Computed values

[r²SCAN] AlGa2N3 [Imm2]: calculated energy gap = 2.9 eV [lab value: AlGa2N3 (alloy, P63mc): band gap 4.09 eV (film, photoluminescence peak)]
[CAM-B3LYP] Al4NP2As [P-4m2], on the lattice of Ga4NP2As: calculated energy gap = 4.5 eV
[WC] silicon(IV) sulfide [Pnnm]: calculated energy gap = 0.7 eV
[HSE] Hf3RuCd2 [P4/mmm]: calculated energy gap = 0.0 eV
[HSE] Pb4SnS3Se2 [Imm2]: calculated energy gap = 0.5 eV
[HSE] Zr2AgIn [Pmm2]: calculated energy gap = 0.0 eV
[mBEEF] B2NP [P-4m2], -1.5% biaxial strain in the (110) plane: calculated energy gap = 1.4 eV
[rVV10] Sn3PtS6Se2 [P3m1] (remark: doubtful: the gap is so narrow that the bands may be crossed or inverted): calculated energy gap = 0.1 eV